Calculated properties

formula & space group & functional & formation energy [eV per atom] & measured \\
\hline
ZrAs$_{2}$Te & Pm & r²SCAN+rVV10 & -0.68 & - \\
Sc$_{5}$Pt$_{6}$Sn & Immm & r2SCAN & -1.20 & - \\
TbGa2 & P6/mmm & r2SCAN & -0.79 & formation enthalpy -216.9 kJ/mol (high-temperature direct synthesis calorimetry) \\
In3NpCl7 & Cm & r²SCAN+rVV10 & -1.55 & - \\
CaCr4C4 & I4/m & r2SCAN & -0.07 & - \\
LaMgSi$_{3}$ & Cmcm & r2SCAN & -0.40 & - \\
La$_{2}$O$_{2}$Te & P6$_{3}$/mmc & r2SCAN & -3.19 & - \\
Mg$_{5}$In$_{6}$Bi & Immm & r2SCAN & -0.08 & - \\
Ca$_{2}$RhSn$_{6}$ & Amm2 & r2SCAN & -0.42 & - \\
C$_{8}$H$_{4}$Cu$_{3}$IN$_{8}$ & C2/m & r²SCAN+rVV10 & 0.13 & - \\
PrNdNb$_{2}$O$_{8}$ & I-4 & r2SCAN & -3.39 & - \\
La$_{3}$CrS$_{6}$ & Pnnm & r2SCAN & -2.14 & - \\
DyPdAl & Pnma & r2SCAN & -0.94 & - \\
Nb2S2ICl & Imm2 & r2SCAN & -1.23 & - \\
Pd$_{3}$Pt$_{2}$Au$_{3}$ & Immm & r2SCAN & -0.04 & - \\
Co$_{8}$O$_{2}$(TeO$_{6}$)(AsO$_{4}$)$_{2}$ & P2$_{1}$/c & r²SCAN+U & -1.38 & - \\